DFT results

Cd6S3SeTe2 in P3m1 / DFT (PBE) / volume: 29.9 Å³ per atom
Mo3Al in Immm / PET-OMAD-S (machine-learned potential) / volume: 15.1 Å³ per atom
CoPd3Se2Te2 in P3m1, biaxially strained by +2.4% in the (0001) plane / MACE-MPA-0 (machine-learned potential) / volume: 20.1 Å³ per atom
Ge3Si3N8 in C2 / MS2 (remark: doubtful: it includes the strain energy of another functional's geometry) / formation energy: -0.54 eV per atom
Ba2ZrTiO6 in P4/mmm, +1.2% biaxial strain in the (001) plane / DFT (PBEsol) (remark: doubtful: the differences between the cells may be largely numerical noise or rounding) / electron effective mass: 0.58 electron masses
ScLaSi2O7 in C2, biaxially strained by +1.6% in the (010) plane / DFT (PBE) / calculated smallest direct gap: 4.708 eV
Co3Ir in P-6m2 / DFT (r2SCAN) / magnetic moment: 0.00 μB per atom
GaIn3Se3S in P3m1, 4 GPa / PBEsol+D3 / calculated band gap: 0.57 eV
TaCoAl2 in I-4m2 / MACE-MPA-0 (machine-learned potential) (remark: without LO-TO splitting) / highest zone-center phonon: 360 cm⁻¹
niobia in Cmcm / rev-vdW-DF2 / volume: 14.3 Å³ per atom; vs measured: Nb2O5 (C2/c): volume = 11.91 Å³/atom (diffraction)
gamma-MgH2 in Pbcn, started as Pbcn / GW (G0W0@PBE) / calculated smallest direct gap: 5.767 eV
rubidium cadmium bromide in Pm-3m / DFT (PBEsol) / shear modulus (Hill average): 12.61 GPa / Young's modulus (Hill average): 33.15 GPa / elastic constant C11: 54.94 GPa / elastic constant C12: 17.12 GPa / elastic constant C44: 9.56 GPa
MnMg6LiO8 in P4/mmm, biaxially strained by -2% in the (100) plane / PET-OMat-S (machine-learned potential) / volume: 9.4 Å³ per atom
ZnHf3 in Pmm2 / DFT (PBEsol) (remark: without LO-TO splitting) / highest zone-center phonon: 153 cm⁻¹
ZrHf2SiO8 in Pmm2 / DFT (LDA) / volume: 10.2 Å³ per atom
Ta10Ge3Si3 in Fmm2, +2% uniaxial strain parallel to [001] / DFT (PBE) / volume: 16.6 Å³ per atom
antiperovskite AlTi3N, -1.5% uniaxial strain parallel to [110] / RPBE / energy relative to the unstrained cell: 0.500 meV/atom / uniaxial stress, positive in tension: -1.701 GPa
Pb2SeTe in Pmc2_1, biaxially strained by +1.5% in the (100) plane / DFT (PBEsol) / mean in-plane stress, positive in tension: 0.868 GPa
Al2Cu3Ru3 in R-3m / DFT (LDA) / density of states within about 0.2 eV of the Fermi level: 0.944 states/eV per atom / spin polarisation near the Fermi level: 16.29 % / largest spin moment on one atom: 0.837 μB
CuZn2O3 in Cm / DFT (PBEsol) / mean distance from the Cu site to its 4 nearest neighbours: 1.956 Å
NiPtSi3 in P3m1 / SCAN / density of states within about 0.2 eV of the Fermi level: 0.404 states/eV per atom
trigonal tellurium / PET-MAD-S 1.6+D3(BJ) (machine-learned potential) / volume: 34.8 Å³ per atom; vs measured: volume = 34.00 Å³/atom (diffraction)
AgIn in Pm / DFT (PBEsol) / volume: 20.0 Å³ per atom
LaCs3I3Br3 in R3m, 1 GPa / PET-OMAD-S (machine-learned potential) / volume: 47.3 Å³ per atom